{"formula": "(1 0 0)-oriented pyrite PtP2 surface", "xc": "r2SCAN+rVV10", "surface energy σ [J m-2]": 1.9}
{"formula": "As2Se2S", "sg": "C2/m", "xc": "r2SCAN+rVV10", "net magnetization [μ_B/atom]": 0.0}
{"formula": "(1 1 2)-oriented TiCo4Ge3 surface", "sg": "P4/mmm, #123", "xc": "DFT (r2SCAN)", "surface energy σ [J m-2]": 1.4}
{"formula": "Ag3Hg2In3Te8", "sg": "P-4, #81", "case": "pair: Ag Hg", "xc": "PET-MAD scaled to r2SCAN+rVV10, in a cluster expansion on structures that the potential relaxed and DFT didn't", "remark": "or higher", "T for full site disorder (MLIP-based CE, DFT-scaled) [K]": 4000}
{"formula": "CoNbTe5", "sg": "Cmcm, #63", "xc": "r2SCAN+rVV10", "average volume per atom [Å³/atom]": 26}
{"formula": "(10-11)-oriented ordered Hf0.75Zr2.25O surface", "sg": "R32, #155", "xc": "DFT (r2SCAN)", "surface energy σ [J m-2]": 2.0}
{"formula": "VXe15N16H16O48F32", "sg": "Cm, #8", "xc": "DFT (r2SCAN)", "remark": "the magnetic order is undecided", "net magnetization [μ_B/atom]": 0.0}
{"formula": "AgHg2BSe4", "sg": "Pmn21, #31", "xc": "r2SCAN+rVV10", "theoretical band gap [eV]": 0.5}
{"formula": "Lu2Te4O11", "sg": "C2/c, #15", "xc": "hybrid DFT (HSE06)", "ε_inf": 4.16, "lowest optical phonon frequency ω_opt(Γ) [cm^-1]": 35, "highest phonon frequency at Γ with the non-analytical term correction [cm^-1]": 834}
{"formula": "RuSn2", "sg": "I4/mcm, #140", "xc": "DFT (r2SCAN)", "Wulff shape elongation": 1.03, "flatness of the Wulff construction": 1, "Wulff area fraction of the main facet family [%]": 34, "Wulff-averaged surface energy [J m-2]": 0.99, "energy of formation of a 5 nm nanocrystal [eV atom⁻¹]": 0.062, "sphericity of the equilibrium crystal shape": 0.94}
{"formula": "ordered Sn0.5Ge0.5O2", "sg": "Cmmm, #65", "case": "pH: 7", "xc": "a Pourbaix diagram (r2SCAN, with tabulated energies of ions and oxides)", "aqueous decomposition free energy ΔG_pbx at 1.23 V and pH 7 [eV atom⁻¹]": 0.06, "fraction of atoms, not counting oxygen and hydrogen, that pass into solution or the gas phase at pH 7 and a potential of 1.23 V [%]": 50, "Pilling–Bedworth ratio for the O-containing solids formed at pH 7 and 1.23 V": 0.6}
{"formula": "TlTiTaO5", "sg": "Pnma", "xc": "hybrid DFT (HSE06)", "average volume per atom [Å³/atom]": 15}
{"formula": "(1 1 1)-oriented HfSe2Br2 surface", "sg": "C2/m, #12", "xc": "r2SCAN+rVV10", "surface energy σ [J m-2]": 0.2}
{"formula": "(10-11)-oriented HoGa2 surface", "sg": "P6/mmm, #191", "xc": "DFT (r2SCAN)", "work function φ [eV]": 4.2}
{"formula": "Rb3GaO3", "sg": "C2/m, #12", "xc": "DFT (r2SCAN)", "Eb (hydrogenic donor) [meV]": 110.0, "effective donor Bohr radius aD [Å]": 8.1, "effective static dielectric constant seen by a point charge": 8.9}
{"formula": "Ac3N2", "sg": "Fddd, #70", "xc": "r2SCAN+D4", "ΔHf [eV atom⁻¹]": -1.0}